DFT results

crystal & space group & measured & method & remark & formation energy [eV/atom] \\
\hline
LaAlGeO5 & C2/c & - & SevenNet-l3i5+D3(BJ) (machine-learned potential) & - & -2.78 \\
Ba$_{2}$Y$_{2}$TeSe$_{3}$H$_{2}$ & Fmmm & - & HSE06 & - & -1.68 \\
ordered Cd$_{0.25}$Hg$_{0.75}$Se$_{0.5}$Te$_{0.5}$ & R3m & - & r2SCAN+SOC & doubtful: it includes the strain energy of another functional's geometry & -0.35 \\
Y2Cu2O5 & C2/m & Y2Cu2O5 (Pna21): formation enthalpy -2210 kJ/mol (powder, 298.15 K) & OFR2 & doubtful: it includes the strain energy of another functional's geometry & -2.31 \\
PtNiCuRu & Imm2 & - & r2SCAN-L & doubtful: it includes the strain energy of another functional's geometry & 0.13 \\
Y$_{8}$RuIrSe$_{6}$ & Immm & - & PET-MAD-S 1.6 (machine-learned potential) & - & -1.67 \\
Ti$_{6}$Ir$_{7}$Al$_{16}$ & Fm$\bar{3}$m & - & PET-OMat-S (machine-learned potential) & - & -0.77 \\
Pd$_{5}$Zn$_{6}$ & C2/m & - & HSE06 & doubtful: it includes the strain energy of another functional's geometry & -0.63 \\